Benchmark for GdPt3 (Pm-3m)

Volume. Calculations give 17.81 Å³/atom with PBE, 17.08 Å³/atom with PBEsol+U, 17.47 Å³/atom with r2SCAN, 16.98 Å³/atom with PBEsol, 18.02 Å³/atom with MACE-MPA-0 (machine-learned potential) and 17.87 Å³/atom with PET-OMat-S (machine-learned potential). Measurements give 17.12 Å³/atom (diffraction).

Lattice constant a. Calculations give 4.08 Å with PBEsol. Measurements give 4.091 Å (diffraction).